Calculated properties

| Compound | Symmetry | Method | Result | measured |
|---|---|---|---|---|
| WZn₃O₆ | R3, No. 146 | HSE06 | mean atomic volume 10.9 Å^3/atom | - |
| Be₂KBr₃Cl₂ | C2, No. 5 | r2SCAN+rVV10 | mean atomic volume 24.9 Å^3/atom | - |
| ZnPd₃Sb₈ | R3̄, No. 148 | r2SCAN | computed energy gap 0.00 eV | - |
| ScCuSrSe₃ | Cmcm, No. 63 | a calculation of effective masses (r2SCAN on HSE06's structure, without spin-orbit coupling) | avg. mh* 0.63 m₀; electron DOS mass 0.87 m₀; electron effective mass in the lightest direction 0.43 m₀; electron effective mass in the heaviest direction 1.46 m₀; splitting between the lowest and next conduction bands at the conduction band minimum 0.36 eV; m*_DOS,h 0.77 m₀ | - |
| IrI3 | C2/m | HSE06 | computed energy gap 2.24 eV | band gap = 1.49 eV (powder, 295 K, diffuse reflectance) |
| Sr₃As₁₀P₄ | P2₁/c, No. 14 | r2SCAN+rVV10 | mean atomic volume 25.3 Å^3/atom | - |
| K₃VO₈C | Cm, No. 8 | r2SCAN | net spin moment 0.00 μ_B/atom | - |
| NaSCN | Pca2₁, No. 29 | PBEsol | highest longitudinal piezoelectric stress constant 0.11 C m⁻²; largest d33 over all crystal orientations 5.1 pC/N; maximum longitudinal piezoelectric voltage coefficient 103.3 mV m/N; maximum shear-mode piezoelectric charge coefficient 13.2 pC/N; dh 2.3 pC/N; maximum thickness-mode coupling k_t² for longitudinal bulk acoustic waves 0.8 % | - |
| Ga₃InBa | I4mm, No. 107 | r2SCAN | net spin moment 0.00 μ_B/atom | - |
| AgSbSe₂ | Fd3̄m, No. 227 | HSE06 | computed energy gap 0.54 eV | AgSbSe2 (Fm-3m): band gap = 0.58 eV (298 K) |
| MoLi₂F₅ | I4/m, No. 87 | r2SCAN+U | enthalpy of formation -2.91 eV atom⁻¹ | - |
| Nb₂CsHO₅ | P4₁, No. 76 | r2SCAN | enthalpy of formation -2.44 eV atom⁻¹ | - |
| NiZrGe | Pnma, No. 62 | HSE06 | mean atomic volume 15.5 Å^3/atom | - |
| Sn₃TiSr₈O₁₆ | Immm, No. 71 | r2SCAN | net spin moment 0.00 μ_B/atom | - |
| AlRe₃WB₄ | Imm2, No. 44 | r2SCAN | mean atomic volume 10.4 Å^3/atom | - |
| CsWO3(OH) | P21 | r2SCAN | computed energy gap 3.70 eV | - |